First-principles data

According to MACE-MPA-0 (machine-learned potential), LaBi2O4Br (P4/mmm) has an E_form of -2.13 eV/atom.

According to SCAN, wurtzite ZnTe has an average volume per atom of 28.1 Å³/atom. Measurements on it find a volume of 27.59 Å³/atom (diffraction).

According to DFT (LDA), MoSeTe (R3m, no. 160) has an electron effective mass of 0.52 m_0.

According to DFT (LDA), Ti₃C₂Si MAX phase has a D(E) averaged from about 0.4 eV below to about 0.4 eV above E_F of 0.295 states/eV per atom.

At the RPBE level, Fe₆TeSe₅ (R3, no. 146) shows a net magnetization of 0.00 μB per atom.

At the SCAN level, Ru₆MoNb (P-6m2, no. 187) shows a D(E) averaged from about 0.2 eV below to about 0.2 eV above E_F of 1.199 states/eV per atom.

At the DFT-PBEsol level, Nb₃HfO₈ (Pmmm, no. 47) ((001) in-plane biaxial strain of -0.8%) shows a D(E) averaged from about 0.4 eV below to about 0.4 eV above E_F of 0.425 states/eV per atom, a total energy per atom referenced to zero strain of 2.805 meV per atom and an average in-plane stress (σ_xx + σ_yy)/2 (tensile > 0) of -4.667 GPa.

According to DFT-PBEsol, WMo3N4 (P-6m2) (-4.5% uniaxial strain along [0001], other dimensions held) has a mean distance to the closest neighbouring atom of 2.109 Å, a smallest first-neighbour distance of molybdenum of 2.102 Å and a maximum first-shell bond length around molybdenum of 2.167 Å.

At the DFT-PBEsol level, FeLaO₃ (R-3c, no. 167) (collinear AFM, moments changing sign from one (0001) plane to the next) (remark: doubtful) shows an energy relative to the ferromagnetically initialized state of 73.84 meV per Fe atom.

At the DFT (LDA) level, 3C-GeC shows an average volume per atom of 11.6 Å³/atom.

According to DFT-PBEsol, tetragonal YOCl (P4/nmm) (+1.5% biaxial strain in the (001) plane) has a cell length a of 3.922 Å, a c-axis lattice parameter of 6.449 Å, a D_calc of 4.700 g/cm^3, a mean distance to the closest neighbouring atom of 2.475 Å, a smallest first-neighbour distance of chlorine of 2.945 Å and a maximum first-shell bond length around chlorine of 3.922 Å. When unstrained YOCl (PbFCl type, P4/nmm) is measured, a = 3.89, c = 6.59 Å.

At the DFT-PBEsol level, PtNiGeSi (Pmn21) shows a cell length a of 3.528 Å, a b lattice parameter of 5.449 Å, a c-axis lattice parameter of 5.876 Å, a D_calc of 10.42 g/cm^3, a mean distance to the closest neighbouring atom of 2.367 Å and a smallest first-neighbour distance of nickel of 2.405 Å.